Calculated properties

1. Pt2PdFe3 [P3m1]: DFT (PBEsol) mean atomic volume 13.5 Å³/atom
2. Ca₃RhCu [P2₁/m]: DFT (PBEsol) mean atomic volume 23.7 Å³/atom
3. NbRu₂Al [P4/mmm]: r2SCAN meta-GGA mean atomic volume 14.6 Å³/atom [measured: NbRu2Al (Fm-3m): volume 14.43 Å³/atom (diffraction)]
4. Hf2Zr2C2SeS [P3m1], P3m1 order with 5% unlike pairs: PET-OMat-S (machine-learned potential) mean atomic volume 15.8 Å³/atom